Calculated properties

CaTaCo5Ni5 (space group Cmm2) by MACE-MPA-0 (machine-learned potential) (remark: without LO-TO splitting) => highest phonon wavenumber at q = 0 (without LO–TO splitting) 344 cm-1
ordered Zr$_{0.5}$Ti$_{0.5}$O$_2$ (space group I$\bar{4}$m2), ε$_{biax}$ = -3% in the (001) plane by DFT-PBE (remark: without LO-TO splitting) => highest phonon wavenumber at q = 0 (without LO–TO splitting) 699 cm-1; vs experiment: unstrained Zr0.5Ti0.5O2 (alloy, Pbcn): highest zone-centre phonon 799 cm⁻¹ (Raman spectroscopy)
PbZnSe$_2$, two-dimensional (2D) nanosheet by DFT-PBE (remark: without LO-TO splitting) => highest phonon wavenumber at q = 0 (without LO–TO splitting) 236 cm-1
In (space group I4$_1$/amd) by PET-OMat-S (machine-learned potential) (remark: without LO-TO splitting) => highest phonon wavenumber at q = 0 (without LO–TO splitting) 105 cm-1
Sn2GeSe6, sheet, +6% biaxial strain in its plane by DFT-PBEsol (remark: without LO-TO splitting) => highest phonon wavenumber at q = 0 (without LO–TO splitting) 247 cm-1
ZrSiN2O (space group Cc) by DFT-PBEsol (remark: without LO-TO splitting) => highest phonon wavenumber at q = 0 (without LO–TO splitting) 1006 cm-1
L12 MgAg$_3$ (space group Pm$\bar{3}$m), ε$_{biax}$ = +0.5% in the (001) plane by DFT-PBEsol (remark: without LO-TO splitting) => highest phonon wavenumber at q = 0 (without LO–TO splitting) 227 cm-1
MoSSe (space group P6$_3$mc), +0.8% uniaxial strain parallel to [1$\bar{1}$00] by PET-OMat-S+D3(BJ) (machine-learned potential) (remark: without LO-TO splitting) => highest phonon wavenumber at q = 0 (without LO–TO splitting) 438 cm-1; vs experiment: MoSSe (Janus 2H-type monolayer, P3m1): highest zone-centre phonon 441 cm⁻¹ (monolayer, 298 K, Raman)